Benchmark for C9H7BrCuN3O2 (P-1)

Volume
- calculated, r²SCAN+rVV10: 10.16 Å³/atom
- expt.: 11.33 Å³/atom (298 K, diffraction)